Simulation summary

[GGA-PBEsol] B20 CoSi [P213], +0.8% biaxial strain in the (111) plane (remark: without LO-TO splitting): highest zone-center phonon frequency = 438 cm⁻¹ [observed: unstrained CoSi (B20 cubic, P213): highest zone-centre phonon = 423.4 cm⁻¹ (single crystal, 40 K, inelastic neutron scattering)]
[PET-OMat-S (machine-learned potential)] TiSi2C3 [P3m1] (remark: without LO-TO splitting): highest zone-center phonon frequency = 795 cm⁻¹